{"compound": "Cu2RhO3", "space_group": "No. 12", "method": "r2SCAN meta-GGA", "remark": "the magnetic order is undecided", "net magnetic moment μ [μB/atom]": 0.2}
{"compound": "Y2NiIr", "space_group": "Amm2", "method": "r2SCAN meta-GGA", "formation energy [eV per atom]": -0.6}
{"compound": "(H3O)Na3(SO4)2·H2O", "space_group": "No. 1", "method": "r2SCAN meta-GGA", "formation energy [eV per atom]": -1.5}
{"compound": "RbAc2AgPo4", "space_group": "No. 63", "method": "HSE06 hybrid DFT", "calculated Eg (direct) [eV]": 1.84}
{"compound": "aluminum oxyfluoride (AlOF)", "space_group": "No. 14", "system": "no spin", "method": "HSE06+D3", "volume [Å3/atom]": 9}
{"compound": "SmSF", "space_group": "No. 129", "observed": "volume = 17.18 Å³/atom (diffraction)", "method": "r2SCAN meta-GGA", "volume [Å3/atom]": 17}
{"compound": "CdC6I2", "space_group": "No. 186", "method": "HSE06 hybrid DFT", "HSE06 band gap [eV]": 0.00}
{"compound": "UCo2Ge2", "space_group": "No. 12", "method": "r2SCAN meta-GGA", "maximum local magnetic moment [μ_B]": 2.04, "μ_0M_s [T]": 0.00, "unsigned degree of spin polarisation at EF [%]": 0.0}
{"compound": "V2OF3", "space_group": "No. 38", "method": "r2SCAN+U", "volume [Å3/atom]": 12}
{"compound": "sodium permanganate (NaMnO4)", "space_group": "No. 63", "method": "GGA-PBE", "calculated density [g/cm³]": 2.37, "energy above the lowest-energy combination of other phases [meV atom⁻¹]": -76, "cohesive energy Ec [eV per atom]": 4.40}
{"compound": "K2NiBr2Cl2", "space_group": "No. 139", "method": "r2SCAN+rVV10", "calculated density [g/cm³]": 3.32, "energy above the lowest-energy combination of other phases [meV atom⁻¹]": -2, "cohesive energy Ec [eV per atom]": 3.38}
{"compound": "Tl2SnF6", "space_group": "No. 164", "method": "GGA-PBE", "volume [Å3/atom]": 18}
{"compound": "chromium sulfide chloride (CrSCl)", "space_group": "No. 62", "method": "GGA-PBE", "maximum local magnetic moment [μ_B]": 2.70, "μ_0M_s [T]": 0.00, "lowest energy among non-FM spin configurations, referenced to FM [meV per magnetic atom]": -4}
{"compound": "lead metasilicate (PbSiO3)", "space_group": "No. 57", "observed": "PbSiO3 (P2/c): volume = 14.79 Å³/atom (diffraction)", "method": "r2SCAN+rVV10", "volume [Å3/atom]": 13}
{"compound": "thallium metaborate (TlBO2)", "space_group": "No. 4", "method": "r2SCAN meta-GGA", "calculated density [g/cm³]": 5.89, "energy above the lowest-energy combination of other phases [meV atom⁻¹]": 44, "cohesive energy Ec [eV per atom]": 5.41}
{"compound": "SrRh6As4", "space_group": "No. 107", "observed": "SrRh6As4 (P-6m2): volume = 15.66 Å³/atom (diffraction)", "method": "r2SCAN meta-GGA", "volume [Å3/atom]": 17}
{"compound": "Ra2SrMoO6", "space_group": "No. 148", "method": "r2SCAN meta-GGA", "calculated density [g/cm³]": 7.44, "cohesive energy Ec [eV per atom]": 5.56}
{"compound": "Hg3Cl2", "space_group": "No. 205", "method": "r2SCAN+rVV10", "net magnetic moment μ [μB/atom]": 0.0}
{"compound": "BaMgTe2", "space_group": "No. 140", "method": "GGA-PBE", "formation energy [eV per atom]": -1.3}
{"compound": "rubidium cadmium bromide (RbCdBr3)", "space_group": "No. 194", "observed": "RbCdBr3 (Pnma): formation enthalpy = -727 kJ/mol (by solution calorimetry)", "method": "HSE06 hybrid DFT", "formation energy [eV per atom]": -1.4}
{"compound": "CsNaZrF6", "space_group": "Cmc21", "method": "r2SCAN meta-GGA", "calculated density [g/cm³]": 3.50, "cohesive energy Ec [eV per atom]": 5.07}
{"compound": "lead metagermanate (PbGeO3)", "space_group": "No. 148", "method": "r2SCAN meta-GGA", "r2SCAN electronic dielectric constant": 3.74}
{"compound": "Cr2B2O5", "space_group": "P-1", "method": "r2SCAN+U", "calculated density [g/cm³]": 3.64, "energy above the lowest-energy combination of other phases [meV atom⁻¹]": 113}
{"compound": "Ti2CdC", "space_group": "P63/mmc", "method": "r2SCAN meta-GGA", "net magnetic moment μ [μB/atom]": 0.0}